Simulation summary

When a freestanding sheet of Nb$_{2}$Ta$_{2}$TeSe$_{7}$ is calculated with LDA (remark: doubtful), the WF is 5.10 eV.

We ran r²SCAN+D4 on GaIn$_{2}$AsSb$_{2}$ (P3m1) (remark: doubtful) and found that its elastic stiffness constant C$_{44}$ is 24.86 GPa, its VRH Poisson's ratio is 0.291, its theoretical Vickers hardness (H$_{v}$, empirical model) is 3.808 GPa, its longitudinal wave speed c$_{L}$ in a polycrystal is 3.906 km s⁻¹, its transverse elastic wave velocity in the polycrystal is 2.121 km s⁻¹ and its elastic-constant Debye temperature T$_{D}$ is 225.5 K.

When 6H-SiC (P6$_{3}$mc) is calculated with MEAM (force field), the total energy with respect to the R3m structure is -1.14 meV/atom.

When layered alpha-AlLiO$_{2}$ (+1.5% (0001) biaxial strain) is calculated with MACE-MPA-0 (machine-learned potential), the mean atomic volume is 8.5 Å³/atom. When unstrained AlLiO2 (P41212) is measured, the volume is 10.43 Å³/atom (345 K, diffraction).

When Zn$_{5}$HgSe$_{6}$ (Pm) is calculated with Stillinger-Weber (force field), the mean atomic volume is 23.6 Å³/atom.

When BaAl2TiO6 (R32) is calculated with PBEsol+U, the mean atomic volume is 10.7 Å³/atom.

We ran MACE-MPA-0 (machine-learned potential) on NiCoO$_{2}$ (Fd-3m) and found that its mean atomic volume is 9.9 Å³/atom.

When Al$_{5}$In (P2/m) is calculated with PET-MAD-S 1.6 (machine-learned potential), the mean atomic volume is 17.5 Å³/atom.

When a sheet of HfSSe (+0.8% uniaxial strain along a shortest lattice vector) is calculated with LDA, the lowest q = 0 optical phonon frequency ν$_{opt}$ (minus sign if imaginary) is 51.76 cm-1.

We ran PET-OMat-S (machine-learned potential) on Mg$_{6}$S$_{3}$SeTe$_{2}$ (P3m1) and found that its elastic stiffness constant C$_{44}$ is 13.14 GPa.

When Cd$_{3}$S$_{2}$Se (P-3m1) is calculated with PBEsol, the E$_{form}$ is -0.53 eV/atom.

When ZnCd$_{2}$MgO$_{4}$ (R3m) is calculated with SevenNet-0 (machine-learned potential), the E$_{form}$ is -1.50 eV/atom.

When ScBN2 (Cm) (-2% biaxial strain in the (001) plane) is calculated with PBE, the mean atomic volume is 9.5 Å³/atom.

When SnTaScAs (Pmmn) is calculated with PET-OMAD-S (machine-learned potential) (remark: doubtful: it relaxed to a cell whose proportions differ from the given one's by over 8%), the mean atomic volume is 20.5 Å³/atom.

When MoW$_{2}$NbS$_{8}$ (Pmm2) (+2% (010) biaxial strain) is calculated with PBE+D3(BJ), the N(E) within ~0.4 eV of E$_{F}$ is 0.224 states/eV per atom, the elastic strain energy is 11.53 meV/atom and the half-trace of the in-plane stress tensor (compression negative) is 5.207 GPa.

We ran r²SCAN+rVV10 on AlOCl (Pmmn) (+1% uniaxial strain along [100]) and found that its mean atomic volume is 14.7 Å³/atom. In the lab, unstrained AlOCl (Pmmn) shows a volume of 16.71 Å³/atom (diffraction).

When wurtzite AgBr is calculated with GFN1-xTB (tight binding), the mean atomic volume is 31.6 Å³/atom. Experiment gives AgBr (Fm-3m) a volume of 24.07 Å³/atom (diffraction).

We ran PBEsol+U on TiWO$_{4}$ (I-4m2) (-2% (001) biaxial strain) and found that its N(E) within ~0.2 eV of E$_{F}$ is 0.271 states/eV per atom, its elastic strain energy is 22.30 meV/atom and its half-trace of the in-plane stress tensor (compression negative) is -16.59 GPa.

We ran GW (G0W0 from PBE) on B2 AgCl and found that its calculated band gap is 1.86 eV. Experimentally, AgCl (phase not stated) has a band gap of 3.2 eV (50 K).

We ran CHGNet 0.3.0 (machine-learned potential) on GeFe2O4 (Fd-3m) (+0.8% uniaxial strain along [111]) and found that its mean atomic volume is 11.1 Å³/atom. In the lab, unstrained GeFe2O4 (Fd-3m) shows a volume of 10.63 Å³/atom (diffraction).

We ran SevenNet-0 (machine-learned potential) on CuPt-ordered Ga2PAs (R3m) and found that its mean atomic volume is 22.2 Å³/atom.

We ran PBE on SnBa$_{2}$ (Pnma) (uniaxially strained by +1.5% along [001]) and found that its largest Ba–ligand distance in the first coordination shell is 3.764 Å and its average transverse strain is -0.513 %.

When Tl$_{3}$SbS$_{3}$ (R3m) (applied [0001]–[1-100] shear of +2.25%) is calculated with GW (G0W0 from PBEsol) (remark: doubtful: the k-points may have missed a band edge, or a crossing of bands), the calculated band gap is 1.67 eV. In experiments on unstrained Tl3SbS3 (R3m), the band gap is 1.78 eV (optical spectroscopy).

When cubic TiSrO$_{3}$ (uniaxially strained by -3% along [111]) is calculated with PBEsol, the mean atomic volume is 11.7 Å³/atom. Measurements on unstrained TiSrO3 (Pm-3m) find a volume of 11.91 Å³/atom (diffraction).